Computed values

Crystal & Symmetry & System & Theory & Remark & Result & measured \\
\hline
titanium oxide (TiO2) & Pnma, no. 62 & (010) surface plane, slab thickness = 9.4 Å & r²SCAN & - & calculated min. direct gap 3.467 eV & bulk TiO2 (anatase, I41/amd): smallest direct gap 3.5 eV \\
ordered Hf0.5Ti0.5O2 & I-4m2, no. 119 & (100) surface plane, slab thickness = 7.8 Å & MACE-MPA-0 (machine-learned potential) & - & surface energy per unit area 0.65 J/m2 & - \\
ordered NbS1.25Se0.75 & P3m1, no. 156 & - & GFN1-xTB (tight binding) & doubtful: the average over energy may be far from the value at the Fermi level itself, and can even change the other way & D(E) averaged from about 0.4 eV below to about 0.4 eV above EF 1.041 states/eV per atom & - \\
Ga2CO & P3m1, no. 156 & (11-20) surface plane, slab thickness = 6.6 Å & GGA-PBEsol & - & mean nearest-neighbour (NN) spacing 1.914 Å; geometric slab thickness excluding atomic radii 5.342 Å; closest atom–atom distance 1.886 Å & - \\
Cr3S4-type Ti2FeS4 & C2/m, no. 12 & (001) surface plane, slab thickness = 10.5 Å & SevenNet-0 (machine-learned potential) & - & surface energy per unit area 0.40 J/m2 & - \\
gallium selenide (GaSe) & C2/m, no. 12 & sheet, 2-layer slab & LDA & - & IP 5.24 eV & GaSe (P-6m2): ionisation energy 5.4 eV (ultraviolet photoemission in ultrahigh vacuum) \\
ordered CuGa0.5Al0.5O2 & Pnnm, no. 58 & - & SevenNet-0 (machine-learned potential) & - & Voigt–Reuss–Hill shear modulus 57.50 GPa; Hill-averaged Young's modulus 154.4 GPa; Poisson's ratio from the Hill-averaged bulk and shear moduli 0.342; vL (polycrystal) 6.580 km/s; polycrystalline transverse sound velocity 3.222 km/s; elastic-constant Debye temperature TD 487.7 K & - \\
open-framework Si (Si24) & Cmcm, no. 63 & - & HSE03 & - & calculated largest gap near EF 0.911 eV; calculated gap between the highest occupied and lowest unoccupied levels 0.911 eV & band gap 1.3 eV (orthorhombic o-Si24 (CAS zeolite type), quasidirect, approximate) \\
MoSeTe & P63mc, no. 186 & sheet, 3-layer slab & PBE+D3(BJ) & - & mean nearest-neighbour (NN) spacing 2.598 Å; vertical distance between the top and bottom atoms 16.71 Å; mean layer spacing 6.605 Å & - \\
Li-Ag-Pd compound Li2AgPd & Fm-3m, no. 225 & - & PET-OMat-S (machine-learned potential) & - & V/N 14.4 Å³ per atom & - \\
FeCo3Ni3Ge & P4mm & Al substituting for Fe, 1 in 4 & GGA-PBEsol & - & D(E) averaged from about 0.4 eV below to about 0.4 eV above EF 1.036 states/eV per atom; near-EF spin polarization -32.83 %; total spin moment per cell 26.33 μB; highest spin moment of any atom 2.516 μB & - \\
silver fluoride (Ag2F) & P-3m1, no. 164 & (11-20) surface plane, slab thickness = 7.2 Å & PBE+D4 & - & surface energy per unit area 0.96 J/m2 & - \\
indium antimonide (InSb) & - & (110) film, ca. 9 Å thick, outermost antimony exchanged for arsenic & GGA-PBEsol & - & IP 4.78 eV & - \\
Zn2PBr & R3m, no. 160 & - & PET-OMat-S+D3(BJ) (machine-learned potential) & - & Voigt–Reuss–Hill shear modulus 13.99 GPa; Hill-averaged Young's modulus 37.10 GPa; elastic constant C11 95.29 GPa; elastic constant C12 43.87 GPa; elastic constant C13 10.43 GPa; elastic constant C33 41.82 GPa & - \\
γ-CuI & F-43m & neutral Cu vacancy, 32-atom cell & GGA-PBE & - & average outward relaxation of the first-neighbor shell around the defect -0.019 Å; maximum host-atom displacement Δr_max 0.053 Å & - \\
titanium chloride (TiCl4) & P2/c, no. 13 & - & PBE+D3(BJ) & doubtful & mh* (harmonic average over directions) 1.298 m0 & - \\